First-principles data

Crystal  Symmetry  System  experimental value  Method  Result
tetragonal CsKPb2F6  P4/mmm, No. 123  -  -  PBE  volume per atom 23.2 Å3/atom
monoclinic MnVO4  C2/c, No. 15  element: Li  -  r²SCAN+U  calculated Eg (Li-filled) 2.48 eV
monoclinic BaSr2RuO6  P2_1, No. 4  -  -  r2SCAN  maximum spin polarization of the current over all directions 0.0 %; max. AM spin splitting 0.00 eV; average AM spin splitting 0.000 eV; energy of the lowest non-altermagnetic order relative to the lowest altermagnetic order -24.3 meV per magnetic atom
MnTe  P4/nmm  -  -  HSE06  total magnetic moment per atom 0.00 Bohr magnetons per atom
HfTaIr  P4/nmm  -  -  PBE  total magnetic moment per atom 0.00 Bohr magnetons per atom
rhombohedral LiSbF6 (lithium hexafluoroantimonate)  R-3, No. 148  -  -  HSE06  calculated direct band gap 7.79 eV; density 3.55 g/cm³; energy above the lowest-energy combination of other phases -154 meV atom⁻¹
rhombohedral Na2Cd4S5  R3m, No. 160  -  -  r²SCANh  ΔHf -0.94 eV atom⁻¹
monoclinic CuCr2S4 (copper thiochromite)  P2_1/m, No. 11  -  -  PBE  ΔHf -0.45 eV atom⁻¹
orthorhombic KPtBi  Pnma, No. 62  spin polarisation off  -  r2SCAN  volume per atom 26.4 Å3/atom
tetragonal Ba2PdZn3As4  P-4m2, No. 115  -  -  r²SCAN+rVV10  ΔHf -0.79 eV atom⁻¹
orthorhombic Mn3S4  Cmmm, No. 65  -  -  r2SCAN  total magnetic moment per atom 0.00 Bohr magnetons per atom
BiCdO2Cl  P4mm  -  -  HSE06+D3  calculated E_gap 3.03 eV
monoclinic MnTi2Br6  C2/m, No. 12  -  -  r²SCAN+U  density 4.04 g/cm³; energy above the lowest-energy combination of other phases -1 meV atom⁻¹
monoclinic Na2FeRuO4  P2/m, No. 10  u: 7.0, double counting: following, kelvin: 600  -  PBEsol+DMFT at 600 K with U = 7 eV, paramagnetic  DMFT gap in the paramagnetic phase 0.6 eV; max. long-lived local moment mz (DMFT, PM phase) 4.7 μB; largest unscreened (instantaneous) local moment along one axis within DMFT 4.77 μB
orthorhombic La2CoO4  Cmce, No. 64  -  -  r²SCAN+U  maximum spin polarization of the current over all directions 0.0 %; max. AM spin splitting 0.00 eV; average AM spin splitting 0.000 eV; energy of the lowest non-altermagnetic order relative to the lowest altermagnetic order -0.3 meV per magnetic atom
hexagonal Hf2N2S  P6_3/mmc, No. 194  -  -  r2SCAN  density 9.77 g/cm³; energy above the lowest-energy combination of other phases -140 meV atom⁻¹; atomization energy per atom 7.08 eV atom⁻¹
hexagonal MnBi (manganese bismuth)  P6_3/mmc, No. 194  -  density 8.8 g/cm³ (hexagonal)  PBE  density 9.46 g/cm³; energy above the lowest-energy combination of other phases 234 meV atom⁻¹; atomization energy per atom 2.99 eV atom⁻¹; density of states at the Fermi level 0.47 per eV per atom
monoclinic Bi2InGaO6  Pm, No. 6  -  -  r²SCAN+rVV10  calculated E_gap 2.61 eV
hexagonal Ba3Cu2ZnAs3  P-62m, No. 189  -  -  PBE  density 5.87 g/cm³; energy above the lowest-energy combination of other phases 43 meV atom⁻¹; atomization energy per atom 3.28 eV atom⁻¹; density of states at the Fermi level 0.35 per eV per atom
hexagonal MgV2B6  P6/mmm, No. 191  -  -  PBE  ΔHf -0.52 eV atom⁻¹
hafnium indium carbide MAX phase  -  wavelength: 633, thickness: 10  -  r2SCAN  C* 1; flat-surface solar absorptance 48 %; daylight transmission through a film of thickness 10 nm 27 %; spectral width of the hyperbolic region 0.00 eV
trigonal Li2ZrN2 (lithium zirconium nitride)  P-3m1, No. 164  -  -  r2SCAN  optical dielectric constant calculated with r2SCAN 6.81
hexagonal RbMgSb  P6_3/mmc, No. 194  -  -  HSEsol  ΔHf -0.55 eV atom⁻¹
orthorhombic TiFeH3  Cmcm, No. 63  -  -  r2SCAN  largest site-resolved magnetic moment 1.24 μB; Js 0.00 T; absolute DOS spin polarization at EF 0.0 %; energetic preference for ferromagnetism over the lowest-lying alternative ordering -99 meV per magnetic atom
rhombohedral Pb2FeTaO6 (lead iron tantalate)  R3m, No. 160  -  -  r²SCAN+U  ΔHf -2.10 eV atom⁻¹
monoclinic La2Mn2Si2C  C2/m, No. 12  -  -  r2SCAN  largest site-resolved magnetic moment 2.78 μB; Js 0.00 T; absolute DOS spin polarization at EF 0.0 %; energetic preference for ferromagnetism over the lowest-lying alternative ordering -217 meV per magnetic atom
monoclinic Cu5ScS4  Pm, No. 6  -  -  HSE06  calculated direct band gap 1.64 eV
In2Si2O7  C2/m  gap: HSE06, wavelength: 589, thickness: 500  -  an independent-particle absorption spectrum (r²SCAN, shifted to HSE06's gap)  calculated energy of the absorption threshold above the fundamental gap 0.21 eV; spread in the absorption edge across light polarizations 0.75 eV; absorption coefficient at 589 nm 0.00 per μm; theoretical maximum solar cell efficiency for a film 500 nm thick 0.0 %; n(589 nm) 1.76; birefringence (λ = 589 nm) 0.069
FeF2  P31m  -  FeF2 (P42/mnm): volume 12.17 Å³/atom (diffraction)  PBE  volume per atom 14.7 Å3/atom
TlTaO3  Pm-3m  -  -  r²SCANh  volume per atom 13.1 Å3/atom
RbRh2Sb2  I4/mmm  -  -  r2SCAN  G 25 GPa; modulus of elasticity in tension 62 GPa
orthorhombic Li3AlP2  Ibam, No. 72  -  -  r2SCAN  optical dielectric constant calculated with r2SCAN 6.76